Measurements on SnTe (Fm-3m) find a band gap of 0.3 eV (0 K). rock-salt SnTe (Fm-3m) was studied in HSE03 (remark: doubtful: the gap is so narrow that the bands may be crossed or inverted), where its calculated band gap equals 0.13 eV.
Within DFT (PBE), hexagonal NbW2CN2 (P-6m2, no. 187) ((0001) plane strained biaxially by -2.4%, remaining dimensions unchanged) is found to have a calculated band gap of 0.00 eV.
AlTaO4 (C2/c) was studied in PET-OMat-S (machine-learned potential) (remark: doubtful; without LO-TO splitting), where its highest zone-center phonon equals 798 cm-1.
Sn3Ge5 (P3m1) was studied in MACE-MPA-0 (machine-learned potential), where its volume equals 27.7 Å³/atom.
A sheet of InS (+1.5% biaxial strain in its plane) was studied in PBE0@PBE, where its ionization potential equals 7.17 eV.
Within DFT (PBEsol), a freestanding sheet of ordered In0.5Ga0.5Te (remark: doubtful) is found to have an ionization potential of 5.30 eV.
Within DFT-LDA, KLuS2 (R-3m) is found to have a calculated smallest direct gap of 2.784 eV.
Experimentally, TaB2 (P6/mmm) has a density of 12.4 g/cm³ (ceramic, bulk density). Within DFT (PBE), TaB2 (P63/mmc) is found to have a density of 11.40 g/cm³, a mean distance to the nearest neighbour of 1.961 Å, a lattice constant a of 3.050 Å, a lattice constant c of 14.65 Å and a mean distance from the Ta site to its 10 nearest neighbours of 2.421 Å.
Within DFT (PBEsol), hexagonal TaN (P63/mmc, no. 194) (in the TcN lattice) is found to have a density of states within about 0.2 eV of the Fermi level of 0.217 states/eV per atom and a mean Fermi velocity of 5.465 10⁵ m/s.
Tl3Ga3Se5Te (Cm) was studied in r²SCAN+rVV10, where its volume equals 28.5 Å³/atom.
CsCl-type ScRu was studied in r2SCAN meta-GGA, where its density of states within about 0.2 eV of the Fermi level equals 0.824 states/eV per atom and its mean Fermi velocity equals 5.662 10⁵ m/s.
Within DFT (PBE), tetragonal RbMgInP2 (P-4m2, no. 115) is found to have a hole mass (harmonic mean over directions) of 0.795 m_e.
trigonal Sn3S2Se (P-3m1, no. 164) was studied in DFT (PBEsol), where its density equals 5.655 g/cm³, its mean distance to the nearest neighbour equals 2.888 Å, its lattice constant a equals 4.106 Å, its lattice constant c equals 10.04 Å and its mean distance from the Sn site to its 6 nearest neighbours equals 2.902 Å.
Nb3V3Fe2 (R3m) was studied in PET-OMat-S (machine-learned potential), where its formation energy equals -0.01 eV/atom.
Within DFT (PBEsol), trigonal MnVAsSb (P3m1, no. 156) is found to have a lattice constant a of 3.634 Å, a lattice constant c of 5.949 Å, a density of 7.383 g/cm³ and a mean distance to the nearest neighbour of 2.517 Å.
W3MoO12 (Pmm2) (+0.75% biaxial strain in the (100) plane) was studied in DFT (PBEsol) (remark: doubtful), where its electron effective mass equals 0.23 m_e.
perovskite YGaO3 (Pnma) was studied in r2SCAN meta-GGA, where its volume equals 11.0 Å³/atom.
Within PET-MAD-S 1.6 (machine-learned potential), hexagonal InGaS3 (P63/mmc, no. 194) is found to have a bulk modulus of 80 GPa.
As measured, MgZnO2 (alloy, P63mc) has a band gap of 4.5 eV (film). MgZnO2 (P3m1) (+0.8% biaxial strain in the (0001) plane) was studied in DFT (PBE), where its calculated smallest direct gap equals 1.429 eV.
Within r²SCAN+rVV10, trigonal B5Al3N8 (P3m1, no. 156) is found to have an electron effective mass of 0.55 m_e.
In experiments on unstrained GaAs (F-43m), the highest zone-centre phonon is 269 cm⁻¹ (far-infrared ellipsometry). Within Tersoff (force field), ZB GaAs ((110) plane strained biaxially by +2%, remaining dimensions unchanged) (remark: without LO-TO splitting) is found to have a highest zone-center phonon of 332 cm-1.
hexagonal W2Mo5N7 (P-6m2, no. 187) (under biaxial strain of +3% in the (0001) plane) was studied in DFT (PBEsol), where its density of states within about 0.4 eV of the Fermi level equals 0.586 states/eV per atom, its energy relative to the unstrained cell equals 37.19 meV/atom and its mean in-plane stress, positive in tension equals 19.02 GPa.
Cs2SnBr3I3 (Fmm2) (+0.75% biaxial strain in the (001) plane) was studied in PET-MAD-S 1.6+D3(BJ) (machine-learned potential), where its volume equals 39.5 Å³/atom.
Within MACE-MPA-0 (machine-learned potential), orthorhombic Mg2ScTa (Pmm2, no. 25) (under biaxial strain of -1% in the (001) plane) is found to have a volume of 20.4 Å³/atom.
Rb3CsCl3I (Pm-3m) (-2% uniaxial strain along [110]) was studied in DFT (PBE), where its volume equals 43.3 Å³/atom.
monoclinic ordered MoS0.25Se1.75 (Cm, no. 8) (under an applied pressure of 3 GPa) was studied in GFN1-xTB (tight binding), where its hole mass (harmonic mean over directions) equals 1.051 m_e.
As measured, unstrained GaN (P63mc) has a volume of 11.52 Å³/atom (diffraction). wurtzite GaN (P63mc, no. 186) (under biaxial strain of -1.5% in the (0001) plane) was studied in Tersoff (force field), where its volume equals 11.2 Å³/atom.
trigonal MgAl2HfO6 (P-3m1, no. 164) was studied in MACE-MPA-0 (machine-learned potential), where its volume equals 10.7 Å³/atom.
When BiOBr (layered BiOBr, P4/nmm) is measured, the refractive index is 2.2 (nanostructure, at 1550 nm, in the basal plane, spectral ellipsometry). Within r²SCAN+D4, orthorhombic BiOBr (Pnma, no. 62) (under biaxial strain of +1.5% in the (001) plane) is found to have a mean electronic relative permittivity of 5.646 and a long-wavelength refractive index (mean over directions) of 2.376.
Within PBE+D3(BJ), trigonal Sn3Se4Te2 (P-3m1, no. 164) (under biaxial strain of -2% in the (0001) plane) is found to have a volume of 26.4 Å³/atom.
Pb3HfTi2O9 (Cmmm) was studied in r²SCAN+rVV10 (remark: doubtful), where its electron effective mass equals 0.78 m_e.
Within GFN1-xTB (tight binding), monoclinic Ge9C (Cm, no. 8) (under biaxial strain of -1.5% in the (010) plane) is found to have a volume of 21.3 Å³/atom.